| crystal | space group | case | method | remark | result | measured |
|---|---|---|---|---|---|---|
| MgZrIrIn | F-43m | +3% strain applied along the [110] axis | PET-OMat-S (machine-learned potential) | - | E(ε) − E(0) 6.943 meV/atom; uniaxial stress (tension positive) 4.090 GPa | - |
| In | Pm-3n | - | r2SCAN | - | average volume per atom 27.0 A^3/atom | In (I4/mmm): volume 26.14 Å³/atom (diffraction) |
| ordered Ti4FeZn0.5Cd0.5 | I4/mmm | +0.75% strain applied along the [001] axis | HISS | - | near-Fermi-level density of states (DOS, window half-width ≈ 0.4 eV) 0.469 states/eV per atom; E(ε) − E(0) 0.219 meV/atom; uniaxial stress (tension positive) 0.661 GPa | - |
| ordered Ta0.5Nb0.5S1.75Se0.25 | P3m1 | - | r²SCAN+rVV10 | - | near-Fermi-level density of states (DOS, window half-width ≈ 0.4 eV) 0.496 states/eV per atom | - |
| CsRbSbF5 | Amm2 | - | TPSSh | doubtful: it includes the strain energy of another functional's geometry | formation energy referenced to the Cmcm phases of Rb2SbF5 and Cs2SbF5 2.322 meV/atom | - |
| AsP3O4F4 | P1 | - | r²SCAN+D3(BJ) | doubtful: it relaxed to a cell whose proportions differ from the given one's by over 8% | heat of formation -1.94 eV atom⁻¹ | - |
| Ni3InSi2 | P6/mmm | - | MGGAC | - | near-Fermi-level density of states (DOS, window half-width ≈ 0.2 eV) 0.279 states/eV per atom | - |
| AlPOSe3 | P1 | - | OFR2 | - | average volume per atom 23.4 A^3/atom | - |
| KMgCuS2 | P2/c | applied [001]–[010] shear of +3% | r2SCAN | - | avg. NN distance rNN 2.425 Å; min. Cu–1NN distance 2.133 Å; largest Cu–ligand distance in the first coordination shell 2.135 Å | - |
| ordered CuGa0.5Al0.5O2 | P-3m1 | external pressure of 8 GPa | PET-OMAD-S (machine-learned potential) | - | Tr(κL)/3 at 300 K 29.75 W/(m K); phonon thermal conductivity perpendicular to the c-axis at 300 K 31.51 W/(m K); phonon thermal conductivity along the c-axis at 300 K 26.22 W/(m K); direction-averaged lattice contribution to the thermal conductivity at 300 K with every element isotopically pure 30.20 W/(m K) | - |
| SrPdP | I41md | -0.5% strain applied along the [100] axis | MACE-MPA-0 (machine-learned potential) | without LO-TO splitting | highest phonon wavenumber at q = 0 (without LO–TO splitting) 249 1/cm | - |
| Cu3Zn2Sb | P-3m1 | - | r2SCAN | - | heat of formation 0.10 eV atom⁻¹ | - |